DFT results

C10H18Br2N4S2Sn (space group P-1, #2) by r2SCAN+D3(BJ) => V/N 11.1 Å^3/atom; vs observed: volume = 11.75 Å³/atom (293 K, diffraction)
Ru2LiNaSe6 (space group C2, #5) by GGA-PBEsol => V/N 20.6 Å^3/atom
Ba4Pd2Au (space group R-3m) by GGA-PBEsol => V/N 31.8 Å^3/atom
Ag3Cd (space group Pm-3m) by HSE => V/N 18.4 Å^3/atom
SnMg (space group Pm-3m, #221) by WC => V/N 24.2 Å^3/atom
ordered Hg0.75Zn0.25S (space group Amm2, #38) by r²SCAN => V/N 24.4 Å^3/atom
In4HgAs4Se (space group R3m, #160) by r²SCAN => V/N 28.7 Å^3/atom
AgNi4Pt5 (space group P4/mmm, #123) by PET-OMat-S (machine-learned potential) => V/N 14.0 Å^3/atom
PbGaZn4Ag2Ba2 (space group C2, #5), -2.4% [010] uniaxial strain by PET-OMAD-S (machine-learned potential) => V/N 23.0 Å^3/atom
β-Ga2Se3, +1% [001] uniaxial strain by GGA-PBEsol => V/N 24.6 Å^3/atom; vs observed: unstrained Ga2Se3 (Cc): volume = 24.56 Å³/atom (diffraction)
HfSc2SrO6 (space group P-6m2, #187) by GGA-PBEsol => V/N 14.0 Å^3/atom
Hf4CoP (space group P4/mcc), -1.5% uniaxial strain along [001] by CHGNet 0.3.0 (machine-learned potential) => V/N 18.1 Å^3/atom